Calculated properties

Crystal; Space group; Case; Theory; Calculated band gap Eg [eV]; expt.
rhombohedral ordered Al0.5Sc0.25Ga0.25N; R3m; -; AM05; 1.3; -
chalcopyrite MgSiAs2; I-42d; at 2 GPa; B1WC; 1.8; MgSiAs2 (I-42d) at ambient pressure: band gap = 1.83 eV
monoclinic Zn3SSeTe; Cm; -; DFT-HSE06; 2.1; -
monoclinic Nb3VO10; Pm; -; DD-r²SCANH; 3.8; -
tetragonal InAuSb2; P-4m2; -; DFT-PBEsol; 0.0; -
rhombohedral InGaO3; R3c; +0.75% biaxial strain in the (0001) plane; PBE0; 4.0; unstrained InGaO3 (β-Ga2O3 type, C2/m): band gap = 3.3 eV (approximate)
MgZrIrIn; F-43m; -; r²SCANh; 1.3; -
orthorhombic Sc2InN3; Immm; +1.6% biaxial strain in the (010) plane; GLLB-SC; 2.7; -
cubic Mn3GaN; Pm-3m; -; DFT-HSE06; 0.0; -
monoclinic Tl2HfCl2Br4; C2/m; -; DFT-HSE06; 4.2; -
rhombohedral B2AsSb; R3m; -3% uniaxial strain along [1-100]; HSE12s; 0.7; -
tetragonal BeZnGe2As4; I-4; +1% uniaxial strain along [110], other dimensions held; DFT-HSE06; 1.2; -
tetragonal Ta2RuAlN2; P4/nmm; -; DFT-HSE06; 0.0; -
tetragonal ordered AlP0.5Sb0.5; I-42d; -; MN15; 2.9; -
CsCl-type RhIn; Pm-3m; -3% biaxial strain in the (001) plane, other dimensions held; HSE03; 0.0; -
ferroelectric orthorhombic HfO2; -; at 5 GPa; DFT-r2SCAN; 5.0; HfO2 (phase not stated): band gap = 6.0 eV (gate oxide)
trigonal Cd3SeTe2; P-3m1; -; DFT (LDA); 0.0; -
In2Al2P3As; P-4m2; -; TPSS; 1.3; -
hexagonal ScGa3O6; P-6m2; -; DFT-r2SCAN; 2.7; -
triclinic In2AlGa3Sb6; P1; -; r²SCAN+D3(BJ); 0.4; -
monoclinic ZnCd5Se6; C2; -; DFT-HSE06; 0.9; -
monoclinic AgAlSe2O8; C2/m; -; DD-PBE0; 5.3; -
rhombohedral K4BeBi2; R-3m; -; DFT-HSE06; 1.0; -
hexagonal Sc2N; P6_3mc; -; HSEsol; 0.0; -